Computed values

[GGA-PBEsol] theta-aluminum oxide (#12), neutral oxygen self-interstitial, periodic cell with 30 atoms: computed widest band gap in the vicinity of the Fermi level = 3.540 eV, computed E_gap (HOMO-LUMO) = 3.540 eV [experiment: undoped Al2O3 (θ, C2/m): band gap 7.4 eV]
[PET-OMAD-S+D3(BJ) (machine-learned potential)] ZrSeS2 (Pm) (remark: without LO-TO splitting): ω_max(Γ) = 506 1/cm
[MEAM (force field)] Co1 Ni6 (#12) (remark: without LO-TO splitting): ω_max(Γ) = 291 1/cm
[vdW-DF2] Cu2SO4 (cuprous sulfate) (#70): electron band mass = 0.67 mₑ
[r²SCAN] Cd1 S2 Zn1 (#115), aluminum replacing cadmium, sublattice concentration 1/8: energy of substitution = 0.35 eV
[revPBE] Al3 In1 Sb4 (#215), tin replacing antimony, sublattice concentration 1/16: computed widest band gap in the vicinity of the Fermi level = 0.899 eV, computed E_gap (HOMO-LUMO) = 0.000 eV
[PET-OMat-S (machine-learned potential)] LiMoC2 (R-3m), (11-20) surface, 6.1 Å film: specific surface energy = 0.99 J m⁻²
[optB88-vdW] Fe5Ni3 (C222), Zn substituting for Fe (site 3 of 4), under +2% of biaxial strain in the (001) plane ({110} on the underlying cubic axes), 5% Zn: DOS within ~0.4 eV of EF = 0.996 states/eV per atom, spin polarization ratio near the Fermi energy = -42.82 %, cell spin magnetic moment = 55.9 μ_B, max. atomic spin moment ms = 2.569 μ_B
[LDA] Ge3Si3N8 (R3), B substituting for Si, 1 in 6 (remark: doubtful): cell spin magnetic moment = 0.000 μ_B, max. atomic spin moment ms = 0.000 μ_B
[PBE+D3(BJ)] Bi2Sb2S3Se3 (Cm), As substituting for Se (site 1 of 3), 1 in 9: unit cell dimension a = 6.940 angstrom, b = 4.018 angstrom, c-axis length = 18.47 angstrom, average distance from the dopant site to its 6 nearest neighbors = 2.935 angstrom, change in average atomic volume = -1.220 %
[PET-OMAD-S (machine-learned potential)] Ge1 Si3 (#146), arsenic replacing germanium (site 2 of 3), sublattice concentration 1/6: energy of substitution = 0.37 eV
[GGA-PBE] (111) B32 LiCd surface, t_film = 15.5 Å: computed bandgap energy = 0.00 eV
[LDA] Pb1 S2 Sn1 (#11) (remark: doubtful: the cells may differ in a second way, such as a distortion that only some of them made, so their differences needn't come from the stated change): electron band mass = 0.21 mₑ
[WC] (11-20) Pb2 S1 Se1 surface (#166), t_film = 8.5 Å: computed direct gap Eg,dir = 1.182 eV [experiment: bulk PbS0.5Se0.5 (alloy, Fm-3m): band gap 0.33 eV (300 K)]
[GGA-PBE] (111) CaF2-type nickel disilicide surface, t_film = 15.6 Å: DOS within ~0.2 eV of EF = 0.316 states/eV per atom
[MACE-MPA-0 (machine-learned potential)] N2 O1 Ti2 (#36): frequency of the lowest Γ-point optical mode (negative values denote imaginary frequencies) = 79.57 1/cm
[GGA-PBEsol] B20 CoSi (P213), neutral Co vacancy, 32-atom cell: average outward relaxation of the first-neighbor shell around the defect = -0.033 angstrom, largest displacement magnitude among host-lattice atoms = 0.089 angstrom
[HSE06] MoTe2 (molybdenum ditelluride), antimony replacing tellurium in a sheet, x_Sb = 12.5% (remark: doubtful): workfunction = 4.94 eV
[GGA-PBEsol] Al3 Rh1 (#221), neutral aluminum vacancy, supercell size: 32 atoms, chemical potential limit: Rh-rich: E_f = -0.32 eV
[r²SCAN] Ge5SiN8 (Pm), Ga substituting for Ge (site 1 of 5), 1 in 10: unit cell dimension a = 7.986 angstrom, b = 3.049 angstrom, c-axis length = 8.028 angstrom, average distance from the dopant site to its 4 nearest neighbors = 1.881 angstrom, change in average atomic volume = 1.020 %
[EAM (force field)] (11-20) Al3 Co3 Ti2 surface (#160), t_film = 5.5 Å: specific surface energy = 1.40 J m⁻²
[r2SCAN+rVV10] PtTe2 (platinum ditelluride) (#164), bromine replacing tellurium, sublattice concentration 1/18: DOS within ~0.4 eV of EF = 0.363 states/eV per atom
[PET-MAD-S 1.6 (machine-learned potential)] InGa3AlSb5 (Imm2), neutral Sb vacancy (site 3 of 5), 30-atom cell, from the pure elements: E_f = 3.27 eV
[GGA-PBEsol] Br6 K2 P3 Rb1 Ti3 (#189): energy of mixing ΔE_mix (reference states: RbTiPBr2 and KTiPBr2, both in space group P-6m2) = 0.308 meV atom⁻¹